{"compound": "ilmenite SnZnO3", "method": "WC", "theoretical band gap [eV]": 1.47, "experiment": "optical gap 3.7 eV (at an unstated temperature, by optical absorption)"}